DFT results

PET-OMat-S (machine-learned potential) predicts that Rh2Pd3PtFe2 in Pmmm has an atomic volume of 14.4 A^3/atom.
Experiment gives SnCa3O (Pm-3m) at ambient pressure a volume of 22.59 Å³/atom (diffraction). r²SCAN predicts that antiperovskite SnCa3O (at 1 GPa) has an atomic volume of 22.1 A^3/atom.
When KTaO3 (Pm-3m) is measured, the volume is 12.69 Å³/atom (298 K, diffraction). r²SCAN gives KTaO3 in Fd-3m an atomic volume of 14.9 A^3/atom.
rev-vdW-DF2 gives Zr2HfSTe5 in Cm (-0.5% biaxial strain in the (001) plane) an atomic volume of 28.9 A^3/atom.
HSE predicts that KYbBr3 in Pm-3m (+1.5% biaxial strain in the (111) plane) has an atomic volume of 36.4 A^3/atom.
vdW-DF-cx gives Ta3HfN4 in C2/m an atomic volume of 11.0 A^3/atom.
HSE predicts that Au4PdY in Cmcm has an atomic volume of 18.6 A^3/atom.
Measurements on ScSb (Fm-3m) find a volume of 25.14 Å³/atom (diffraction). HISS predicts that rock salt ScSb in Fm-3m has an atomic volume of 25.3 A^3/atom.
r²SCAN gives Sn6Au3Pd in P3m1 an atomic volume of 23.7 A^3/atom.
Measurements on unstrained InAgTe2 (I-42d) find a volume of 33.02 Å³/atom (diffraction). GGA-PBEsol predicts that InAgTe2 in P3m1 (-1.6% biaxial strain in the (0001) plane) has an atomic volume of 32.6 A^3/atom.
HSE predicts that NbTa3K4O12 in Im-3m (+1% biaxial strain in the (111) plane) has an atomic volume of 12.8 A^3/atom.
As measured, unstrained Ta2SrBa3O9 (P63/m) has a volume of 16.35 Å³/atom (diffraction). r²SCAN predicts that 6H-Ta2SrBa3O9 (+2.4% biaxial strain in the (0001) plane) has an atomic volume of 16.9 A^3/atom.
DFT-LDA gives Zn2MgO3 in I-4m2 (+2% biaxial strain in the (110) plane) an atomic volume of 11.7 A^3/atom.
MACE-MPA-0 (machine-learned potential) gives Pd2Co3Fe3 in P4mm an atomic volume of 12.7 A^3/atom.
GGA-PBEsol gives SnPtHf6 in P-3 (+3% biaxial strain in the (0001) plane) an atomic volume of 20.6 A^3/atom.
r²SCAN gives GaCuSeTe in R3m an atomic volume of 25.0 A^3/atom.
GGA-PBEsol gives Zn2WZr5 in I4/mmm (-2% biaxial strain in the (110) plane) an atomic volume of 18.6 A^3/atom.
HSE06+D3 gives C6H7NTe3 in P21/m an atomic volume of 15.5 A^3/atom.
rev-vdW-DF2 predicts that Pb4H8N2S2 in C2/c has an atomic volume of 17.2 A^3/atom.
GGA-PBEsol gives CdHg3MgSe5 in Imm2 (at 1.5 GPa) an atomic volume of 27.5 A^3/atom.
BLYP predicts that YGe2 in P6/mmm has an atomic volume of 23.3 A^3/atom.
rev-vdW-DF2 predicts that Hf5SSe4Te5 in P3m1 has an atomic volume of 26.9 A^3/atom.
GGA-PBEsol predicts that Ag2Sb2MnSe6 in C2 (C2 order with 44% unlike pairs) has an atomic volume of 22.8 A^3/atom.
MACE-MPA-0+D3(BJ) (machine-learned potential) predicts that tetragonal CHN (at 2 GPa) has an atomic volume of 9.6 A^3/atom.
HSE06+D3 predicts that GeH3Cl in Cmc21 (at 1 GPa) has an atomic volume of 15.1 A^3/atom.
PET-OMAD-S (machine-learned potential) predicts that InTlB2O6 in R-3 (-1% biaxial strain in the (11-20) plane) has an atomic volume of 10.9 A^3/atom.
GGA-PBEsol predicts that RuTiBaO6 in P-31m (at 1.5 GPa) has an atomic volume of 14.2 A^3/atom.
Measurements on unstrained MoB (I41/amd) find a volume of 10.23 Å³/atom (diffraction). HSE gives beta-MoB in Cmcm (-0.5% biaxial strain in the (100) plane) an atomic volume of 10.1 A^3/atom.
SevenNet-0 (machine-learned potential) gives K2BaPtO4 in I-4m2 (-2% biaxial strain in the (001) plane) an atomic volume of 18.3 A^3/atom.
GGA-PBEsol predicts that CsCl-type CoSi in Pm-3m (spins alternating (110) planes) has an atomic volume of 10.5 A^3/atom.
BEEF-vdW predicts that HgPtBa2N in P4/mmm has an atomic volume of 27.5 A^3/atom.
GGA-PBEsol gives In2PtLu6 in P-62m an atomic volume of 24.9 A^3/atom.